Computed values

Calculations on HgCr2S4 (Fd-3m) with r2SCAN yield an average volume per atom of 20 Å³/atom.
With optB86b-vdW, we obtain for AgTi$_{2}$ (I4/mmm, #139) an average volume per atom of 17 Å³/atom.
Calculations on B2 TiNi (Pm-3m) with revTPSS yield an average volume per atom of 13 Å³/atom. In experiments on TiNi (P21/m), the volume is 13.70 Å³/atom (diffraction).
With vdW-DF-cx, we obtain for Au$_{2}$Er (I4/mmm, #139) an average volume per atom of 20 Å³/atom. Experiment gives it a volume of 19.94 Å³/atom (diffraction).
Calculations on Li$_{2}$GeO$_{3}$ (Cmc2$_{1}$, #36) with revPBE yield an average volume per atom of 11 Å³/atom. As measured, it has a volume of 10.66 Å³/atom (diffraction).
With r2SCAN0, we obtain for 2H-SnS2 (P-3m1) an average volume per atom of 24 Å³/atom.
Calculations on Al$_{2}$Mn$_{3}$Si$_{3}$O$_{12}$ (Ia$\bar{3}$d, #230) with vdW-DF3-opt2 yield an average volume per atom of 10 Å³/atom. Experiment gives it a volume of 9.83 Å³/atom (293 K, diffraction).
Calculations on cubic Laves phase Co$_{2}$Sc with PBEsol yield an average volume per atom of 13 Å³/atom. In the lab, Co2Sc (Fd-3m) shows a volume of 13.63 Å³/atom (diffraction).
Calculations on γ-InSe (R3m) with HSEsol yield an average volume per atom of 29 Å³/atom.
With MS2, we obtain for orthorhombic PdS$_{2}$ (Pbca, #61) an average volume per atom of 20 Å³/atom. When it is measured, the volume is 18.99 Å³/atom (diffraction).
With r2SCAN, we obtain for FeCuSe$_{2}$ (P$\bar{4}$2m, #111) an average volume per atom of 21 Å³/atom. In experiments on FeCuSe2 (P-42c), the volume is 21.12 Å³/atom (diffraction).
Calculations on γ-WAg$_{2}$O$_{4}$ (Fd$\bar{3}$m, #227) with rev-vdW-DF2 yield an average volume per atom of 15 Å³/atom.
Calculations on KOs2O6 (Fd-3m) with HSEsol yield an average volume per atom of 14 Å³/atom. Experiment gives KOs2O6 (Fd-3m) a volume of 14.25 Å³/atom (diffraction).
With r2SCAN+D4, we obtain for Ba2Cu3O4Cl2 (I4/mmm) an average volume per atom of 19 Å³/atom. Experimentally, it has a volume of 19.10 Å³/atom (diffraction).
Calculations on In$_{2}$La$_{2}$BaSe$_{7}$ (Pbam, #55) with vdW-DF3-opt2 yield an average volume per atom of 27 Å³/atom.
With AM05, we obtain for Bi2MnTe4 (R-3m) an average volume per atom of 31 Å³/atom. Experimentally, it has a volume of 31.69 Å³/atom (diffraction).
Calculations on bcc Fe (Im$\bar{3}$m, #229) with revTPSS yield an average volume per atom of 11 Å³/atom. Experimentally, it has a volume of 11.77 Å³/atom (300 K, diffraction).
With PBE, we obtain for chalcopyrite CdGeAs$_{2}$ (I$\bar{4}$2d, #122) an average volume per atom of 26 Å³/atom.
With AM05, we obtain for pyrite-type SiAs2 (Pa-3) an average volume per atom of 18 Å³/atom. As measured, SiAs2 (Pa-3) has a volume of 18.21 Å³/atom (diffraction).
Calculations on rock-salt YSb with HSEsol yield an average volume per atom of 29 Å³/atom. Experimentally, it has a volume of 29.28 Å³/atom (diffraction).
With vdW-DF2, we obtain for Fe2P-type Pt$_{2}$Ge an average volume per atom of 18 Å³/atom.
Calculations on CsNO3 (P31) with r2SCAN yield an average volume per atom of 18 Å³/atom. In experiments on CsNO3 (P31), the volume is 17.70 Å³/atom (diffraction).
With r2SCAN-L, we obtain for pyrite-type PtAs$_{2}$ an average volume per atom of 19 Å³/atom. When it is measured, the volume is 17.71 Å³/atom (diffraction).
Calculations on rock-salt SrS with revPBE+D3 yield an average volume per atom of 27 Å³/atom. Experiment gives it a volume of 27.14 Å³/atom (diffraction).
Calculations on c-Zr3N4 (I-43d) with vdW-DF-cx yield an average volume per atom of 11 Å³/atom. As measured, it has a volume of 10.94 Å³/atom (diffraction).
With revTPSS, we obtain for ThOTe (P4/nmm, #129) an average volume per atom of 21 Å³/atom. In experiments on it, the volume is 21.27 Å³/atom (100 K, diffraction).
With SCAN, we obtain for C1b SnPtMn an average volume per atom of 20 Å³/atom. As measured, it has a volume of 20.48 Å³/atom (diffraction).
Calculations on Ag$_{2}$Gd (I4/mmm, #139) with r2SCAN0 yield an average volume per atom of 22 Å³/atom. In the lab, it shows a volume of 21.84 Å³/atom (diffraction).
Calculations on defect chalcopyrite Ga$_{2}$ZnSe$_{4}$ with optB86b-vdW yield an average volume per atom of 24 Å³/atom.
With r2SCAN+D3, we obtain for In$_{2}$Na$_{2}$SiS$_{6}$ (Cc, #9) an average volume per atom of 24 Å³/atom. When it is measured, the volume is 24.43 Å³/atom (293 K, diffraction).
With revPBE, we obtain for CdSb-type ZnAs an average volume per atom of 21 Å³/atom. Measurements on ZnAs (Pbca) find a volume of 19.49 Å³/atom (300 K, diffraction).
Calculations on L12 Pt$_{3}$Tm with PBE yield an average volume per atom of 17 Å³/atom. In the lab, it shows a volume of 16.48 Å³/atom (diffraction).